Computed values

At the DFT-PBEsol level, AlNiPtMg in F-43m, No. 216 shows an electronic density of states near the Fermi level (within about 0.2 eV) of 0.492 states/eV per atom, a Fermi velocity averaged over the Fermi surface of 6.576 10⁵ m/s, a ħω_p (directional average) of 7.050 eV and an orientation-averaged ρλ product of 7.656 10⁻¹⁶ Ω m².

According to DFT-PBEsol, AlWMo2 in P4/mmm, No. 123 (at the lattice parameters of Ti2WAl) has an electronic density of states near the Fermi level (within about 0.2 eV) of 1.252 states/eV per atom and a Fermi velocity averaged over the Fermi surface of 2.628 10⁵ m/s.

At the HSEsol level, GaCuMn in P63/mmc, No. 194 shows an electronic density of states near the Fermi level (within about 0.2 eV) of 0.319 states/eV per atom, a near-EF spin polarization of -41.41 % and a maximum local spin moment of 4.143 μB.

According to MGGAC, Al6ScY in P-6m2, No. 187 has an electronic density of states near the Fermi level (within about 0.2 eV) of 0.355 states/eV per atom.

According to DFT-PBEsol, AuCu2Al in Pmmm has an electronic density of states near the Fermi level (within about 0.2 eV) of 0.315 states/eV per atom, a Fermi velocity averaged over the Fermi surface of 9.320 10⁵ m/s, an isotropic shear modulus μ (Hill approximation) of 28.50 GPa, a Hill Young's modulus EH of 80.43 GPa, a ħω_p (directional average) of 7.895 eV and an orientation-averaged ρλ product of 8.307 10⁻¹⁶ Ω m².

At the HSE12s level, AlV3Nb2 in R-3m, No. 166 shows an electronic density of states near the Fermi level (within about 0.2 eV) of 0.788 states/eV per atom.

According to r²SCAN+D3(BJ), YCa2S3 in P-3m1, No. 164 (+3% uniaxial strain parallel to [0001]) has an electronic density of states near the Fermi level (within about 0.2 eV) of 0.211 states/eV per atom, an E_strain of 6.161 meV per atom and a stress along the uniaxial loading direction (positive for tension) of 3.058 GPa.

According to DFT (r2SCAN), SnCuBa in P-6m2, No. 187 has an electronic density of states near the Fermi level (within about 0.2 eV) of 0.737 states/eV per atom and a Fermi velocity averaged over the Fermi surface of 4.067 10⁵ m/s.

In the lab, RuSrO3 (Pnma) shows an ordered moment of 1.4 μB (for Ru, at a low temperature, by neutron diffraction, on a powder). At the mBEEF level, RuSrO3 in I4/mcm, No. 140 (-2% uniaxial strain parallel to [001]) shows an electronic density of states near the Fermi level (within about 0.2 eV) of 0.252 states/eV per atom, a near-EF spin polarization of -93.72 %, a maximum local spin moment of 1.402 μB, an E_strain of 3.864 meV per atom and a stress along the uniaxial loading direction (positive for tension) of -5.203 GPa.

At the v2-sregTM level, GaAgSrN in P4/nmm, No. 129 shows an electronic density of states near the Fermi level (within about 0.2 eV) of 0.258 states/eV per atom.

At the r²SCAN+D3(BJ) level, WZrS4 in P-6m2, No. 187 shows an electronic density of states near the Fermi level (within about 0.2 eV) of 0.310 states/eV per atom.

At the DFT-PBEsol level, Nb2Mo2CN3 in Pmm2, No. 25 shows an electronic density of states near the Fermi level (within about 0.2 eV) of 0.267 states/eV per atom, an isotropic shear modulus μ (Hill approximation) of 242.1 GPa, a Hill Young's modulus EH of 593.0 GPa, a νH of 0.225, a polycrystalline longitudinal elastic wave velocity vl of 8.863 km s⁻¹ and a transverse sound velocity vt of the polycrystalline aggregate of 5.280 km s⁻¹.

At the HSE12s level, FeV5 in P4/mmm, No. 123 shows an electronic density of states near the Fermi level (within about 0.2 eV) of 0.813 states/eV per atom.

At the WC level, LaGe in Pnma, No. 62 shows an electronic density of states near the Fermi level (within about 0.2 eV) of 0.853 states/eV per atom.

At the DFT-PBEsol level, GaAg2BaS4 in I-42m, No. 121 shows an electronic density of states near the Fermi level (within about 0.2 eV) of 0.371 states/eV per atom.

According to DFT-PBEsol, TiBaP2 in R-3m, No. 166 (at the lattice parameters of BaZrP2) has an electronic density of states near the Fermi level (within about 0.2 eV) of 0.292 states/eV per atom and a Fermi velocity averaged over the Fermi surface of 4.597 10⁵ m/s.